At the HSE06 hybrid DFT level, V_Y (q = 0) (site 1 of 2) in NaY2AgSe4 (space group P2/m) (32-atom cell) (remark: doubtful: a hybrid seldom loses a moment, so this one has probably kept a false state from its start) shows a computed largest spacing between adjacent energy levels near the Fermi level of 1.974 eV, a computed energy gap between occupied and unoccupied states of 0.000 eV, a total magnetic moment per cell of 0.000 μ_B and a largest local magnetic moment (spin contribution) of 0.000 μ_B.

According to DSH, Bi_W in monoclinic ZnWO4 (1 in 8) has a computed largest spacing between adjacent energy levels near the Fermi level of 2.663 eV, a computed energy gap between occupied and unoccupied states of 0.766 eV, a total magnetic moment per cell of 1 μ_B and a largest local magnetic moment (spin contribution) of 0.447 μ_B.

At the DD-r2SCANH level, Rb3Mn2Br7 (space group I4/mmm) (remark: not the ground state) shows a computed largest spacing between adjacent energy levels near the Fermi level of 4.511 eV, a computed energy gap between occupied and unoccupied states of 4.511 eV and a largest local magnetic moment (spin contribution) of 4.627 μ_B.

At the AM05 level, O_N (6-fold site) in Mg3BN3 (space group P4/mmm) (1 in 24) shows a computed largest spacing between adjacent energy levels near the Fermi level of 0.320 eV and a computed energy gap between occupied and unoccupied states of 0.000 eV.

At the HSE06 hybrid DFT level, CsRbS2 (space group Imm2) shows a computed largest spacing between adjacent energy levels near the Fermi level of 2.775 eV and a computed energy gap between occupied and unoccupied states of 2.775 eV.

According to HSE06 hybrid DFT, Sn3Ge3Se2Te4 (space group P1) has a computed largest spacing between adjacent energy levels near the Fermi level of 0.697 eV and a computed energy gap between occupied and unoccupied states of 0.697 eV.

At the HSE06 hybrid DFT level, half-Heusler TiPtGe (space group F-43m) shows a computed largest spacing between adjacent energy levels near the Fermi level of 1.639 eV and a computed energy gap between occupied and unoccupied states of 1.639 eV.

At the r2SCAN+rVV10 level, Cu2ZrSSeTe (space group P-1) shows a computed largest spacing between adjacent energy levels near the Fermi level of 0.258 eV and a computed energy gap between occupied and unoccupied states of 0.258 eV.

According to evGW0@r2SCAN, CaF2 (space group Fm-3m) has a computed largest spacing between adjacent energy levels near the Fermi level of 11.09 eV and a computed energy gap between occupied and unoccupied states of 11.09 eV. Experiment gives CaF2 (Fm-3m) a band gap of 12.0 eV.

According to r2SCANh, Sb_Se in HfPtS2Se2 (space group P-3m1) (1 in 8) (remark: doubtful: a hybrid seldom loses a moment, so this one has probably kept a false state from its start) has a computed largest spacing between adjacent energy levels near the Fermi level of 0.416 eV, a computed energy gap between occupied and unoccupied states of 0.000 eV, a total magnetic moment per cell of 0.000 μ_B and a largest local magnetic moment (spin contribution) of 0.000 μ_B.

According to HSE06 hybrid DFT, Ge_Sn in stannite-type Cu2CdSnSe4 (1 in 4) (remark: doubtful) has a computed largest spacing between adjacent energy levels near the Fermi level of 0.665 eV. In the lab, undoped Cu2CdSnSe4 (stannite, I-42m) shows a band gap of 0.9 eV (298 K).

According to r2SCANh, BaCuBiTe3 (space group P-1) has a computed largest spacing between adjacent energy levels near the Fermi level of 1.256 eV and a computed energy gap between occupied and unoccupied states of 1.256 eV.

At the DD-r2SCANH+SOC level, wolframite-type GaTaO4 shows a computed largest spacing between adjacent energy levels near the Fermi level of 6.022 eV and a computed energy gap between occupied and unoccupied states of 6.022 eV. Experiment gives it a band gap of 4.61 eV (powder, diffuse reflectance).

At the WC level, O_F (4-fold site) in Rb2KMnF6 (space group I4/m) (1 in 18) (remark: doubtful) shows a computed largest spacing between adjacent energy levels near the Fermi level of 1.081 eV.

At the B1WC level, KAsSe2 (space group Cc) shows a computed largest spacing between adjacent energy levels near the Fermi level of 2.396 eV and a computed energy gap between occupied and unoccupied states of 2.396 eV.

At the TASK level, Zn_Al (site 5 of 6) in Al6P5Sb (space group P3m1) (5.56% Zn) shows a computed largest spacing between adjacent energy levels near the Fermi level of 1.027 eV and a computed energy gap between occupied and unoccupied states of 0.000 eV.

At the HISS level, Zr_Ac in AcScO3 (space group Imma) (1 in 8) shows a computed largest spacing between adjacent energy levels near the Fermi level of 4.067 eV, a computed energy gap between occupied and unoccupied states of 2.327 eV and a total magnetic moment per cell of 1 μ_B.

According to DD-r2SCANH, Sr_Ba in barite (BaSO4) (1 in 8) has a computed largest spacing between adjacent energy levels near the Fermi level of 10.36 eV and a computed energy gap between occupied and unoccupied states of 10.36 eV.

At the DFT (PBEsol) level, Zr_Sc in Lu2ScAlO6 (space group C2/m) (1 in 4) shows a computed largest spacing between adjacent energy levels near the Fermi level of 3.334 eV and a computed energy gap between occupied and unoccupied states of 0.000 eV.

According to HSE06 hybrid DFT, N_O (site 1 of 2) in LiBC2O4F2 (space group Cmcm) (1 in 16) has a computed largest spacing between adjacent energy levels near the Fermi level of 3.941 eV, a computed energy gap between occupied and unoccupied states of 3.941 eV, a total magnetic moment per cell of 1 μ_B and a largest local magnetic moment (spin contribution) of 0.450 μ_B.

At the HSE06 hybrid DFT level, Rb2CoI4 (space group P21/m) shows a computed largest spacing between adjacent energy levels near the Fermi level of 3.215 eV, a computed energy gap between occupied and unoccupied states of 3.215 eV and a largest local magnetic moment (spin contribution) of 2.575 μ_B.

At the HSE06 hybrid DFT level, V_O (q = 0) (5-fold site) in Ba2LuBiO6 (space group C2/m) (30-atom cell) (remark: doubtful: the cell, or its vacuum, may be too small for this result) shows a computed largest spacing between adjacent energy levels near the Fermi level of 2.427 eV and a computed energy gap between occupied and unoccupied states of 2.427 eV.

According to DD-RSH-CAM, Cd5ZnSe6 (space group P1) has a computed largest spacing between adjacent energy levels near the Fermi level of 2.039 eV and a computed energy gap between occupied and unoccupied states of 2.039 eV.

At the DFT (PBEsol) level, Ca substituting for Mg in Sr3Mg2Cu2As4 (space group P-3m1) (1 in 8) shows a computed largest spacing between adjacent energy levels near the Fermi level of 0.355 eV and a computed energy gap between occupied and unoccupied states of 0.355 eV.

At the HSE06 hybrid DFT level, Sr2GeTe4 (space group Ama2) shows a computed largest spacing between adjacent energy levels near the Fermi level of 1.334 eV and a computed energy gap between occupied and unoccupied states of 1.334 eV.

According to vdW-DF-cx, Al3B5N5P3 (space group Cm) has a computed largest spacing between adjacent energy levels near the Fermi level of 0.761 eV and a computed energy gap between occupied and unoccupied states of 0.761 eV.

According to HSE06 hybrid DFT, Se_O (site 1 of 3) in NaPb2O6I (space group P21/c) (1 in 24) has a computed largest spacing between adjacent energy levels near the Fermi level of 3.170 eV and a computed energy gap between occupied and unoccupied states of 3.170 eV.

According to HSE06 hybrid DFT, MgHg2Zn2Te5 (space group I-4m2) has a computed largest spacing between adjacent energy levels near the Fermi level of 1.115 eV and a computed energy gap between occupied and unoccupied states of 1.115 eV.

At the WC level, CrGaB2O6 (space group R-3) shows a computed largest spacing between adjacent energy levels near the Fermi level of 2.144 eV and a computed energy gap between occupied and unoccupied states of 2.144 eV.

According to r2SCANh, SnGe5Si8 (space group Imm2) has a computed largest spacing between adjacent energy levels near the Fermi level of 0.672 eV and a computed energy gap between occupied and unoccupied states of 0.672 eV.

According to DD-r2SCANH+SOC, SrYAuSe3 (space group Cmcm) has a computed largest spacing between adjacent energy levels near the Fermi level of 2.242 eV and a computed energy gap between occupied and unoccupied states of 2.242 eV.

According to HSE06 hybrid DFT, CuBC4N4 (space group P-43m) has a computed largest spacing between adjacent energy levels near the Fermi level of 4.821 eV and a computed energy gap between occupied and unoccupied states of 4.821 eV.